| crystal | symmetry | system | lab value | functional | remark | result |
|---|---|---|---|---|---|---|
| Ge2Si3 | C2/c | - | - | WC | - | calculated smallest direct gap 1.223 eV |
| Pd25Ge9 | P-3 | Sn substituting for Ge (8-fold site), 1 in 9 | - | DFT-LDA | doubtful: it includes the strain energy of another functional's geometry | substitution energy 0.3 eV |
| Ge2HfTiO6 | R3m | neutral oxygen vacancy (site 1 of 2), 40-atom cell, chemical potentials of the pure elements | - | MACE-MPA-0 (machine-learned potential) | - | formation energy 4.9 eV |
| YMnPdSi2 | - | film with its surfaces parallel to the (100) planes, around 8 angstroms thick, outermost manganese swapped out for iron | - | DFT-LDA | doubtful: the run may have ended in a false, metastable or unconverged electronic or spin state | net magnetic moment 0.3 μB/atom |
| Sn5Ge8C | Cm | lead-on-tin substitution (site 5 of 5), sublattice concentration 1/15 | - | SOGGA | doubtful: it includes the strain energy of another functional's geometry | substitution energy 0.7 eV |
| Mn4CuAl5 | P4/mmm | - | - | PBEsol+DMFT | - | largest lasting moment of a d shell in the paramagnet 2.248 μB; largest instantaneous moment of a d shell 2.751 μB |
| NbWMo2Se8 | Imm2 | neutral Se vacancy (site 3 of 4), 24-atom cell | - | HSE06 hybrid DFT | - | density of states within about 0.4 eV of the Fermi level 0.226 states/eV per atom |
| post-perovskite MgGeO3 | Cmcm | - | MgGeO3 (Pbca): optical gap 5.68 eV (polycrystal, 295 K, diffuse reflectance) | DFT-LDA | - | calculated widest gap near the Fermi level 2.891 eV; calculated gap between filled and empty levels 2.891 eV |
| LaNiGe3 | I4mm | Sb substituting for Ge (5-fold site), 1 in 15 | - | r2SCAN meta-GGA | - | density of states within about 0.4 eV of the Fermi level 0.264 states/eV per atom |
| HfPt4In | P2_1/m | cobalt-on-platinum substitution (next to 3 Hf, 1 In and 8 Pt), sublattice concentration 1/16 | - | r2SCAN meta-GGA | - | lattice constant a 3.930 Å; lattice constant b 5.588 Å; lattice constant c 9.751 Å; mean distance from the doped site to its 12 nearest neighbours 2.795 Å; change in volume per atom -0.711 % |
| BaSr | - | film with its surfaces parallel to the (10-10) planes, around 11 angstroms thick, outermost barium swapped out for europium | - | rMS-RPBEl | - | density of states within about 0.2 eV of the Fermi level 1.439 states/eV per atom; spin polarisation near the Fermi level 13.34 %; largest spin moment on one atom 6.837 μB |
| Pd3AuSn2Sb6 | R-3 | silver-on-palladium substitution, sublattice concentration 1/6 | - | r2SCAN+rVV10+SOC | - | density of states within about 0.4 eV of the Fermi level 0.421 states/eV per atom |
| matlockite-type BaFI | P4/nmm | (100) surface, 11.5 Å film | - | SevenNet-0 (machine-learned potential) | - | surface energy 0.3 J/m2 |
| Ru3CoAgAl5 | Cm | - | - | r2SCAN+rVV10 | - | density of states within about 0.4 eV of the Fermi level 0.360 states/eV per atom; spin polarisation near the Fermi level -20.09 %; largest spin moment on one atom 2.066 μB |
| UGeTe | I4/mmm | neutral antisite germanium on the tellurium sublattice, 30-atom cell, chemical potentials of the pure elements | - | PET-OMat-S (machine-learned potential) | - | formation energy 1.4 eV |
| HfZrSn2S8 | - | film with its surfaces parallel to the (100) planes, around 12 angstroms thick, outermost sulfur swapped out for selenium | - | HSE06 hybrid DFT | - | calculated smallest direct gap 1.100 eV |
| Nb2PdPtGe2 | Pmc21 | - | - | HSE06 hybrid DFT | - | calculated band gap 0.0 eV |
| LaF2I | R-3m | neutral fluorine vacancy (6-fold site), simulation box of 32 atoms | - | r2SCAN+D3(BJ) | - | net spin moment of the cell 1 μB; largest spin moment on one atom 0.096 μB |
| MnNi2Zn | I4/mmm | (100) surface, film 3.7 angstroms in thickness | - | WC | - | work function 4.2 eV |
| HgP2 | P-3m1 | neutral mercury vacancy, in the phosphorus-rich limit, using a cell of 27 atoms | - | PET-MAD-S 1.6 (machine-learned potential) | doubtful: it includes the strain energy of another functional's geometry | formation energy 0.2 eV |
| CdSiP2 chalcopyrite | - | bismuth-on-cadmium substitution, sublattice concentration 1/10 | - | TASK | - | net spin moment of the cell 0.990 μB; largest spin moment on one atom 0.262 μB |
| In2Te5(II) | - | free-standing 2D crystal, 3 layers thick | - | HSE12 | - | electron affinity 4.0 eV |
| MgLa4Zn | P4/mmm | neutral magnesium vacancy, simulation box of 24 atoms | - | r2SCAN+SOC | - | density of states within about 0.4 eV of the Fermi level 1.254 states/eV per atom |
| Al4N2PAs | P3m1 | Se substituting for As, 1 in 4 | - | OFR2 | doubtful: it includes the strain energy of another functional's geometry | substitution energy -0.2 eV |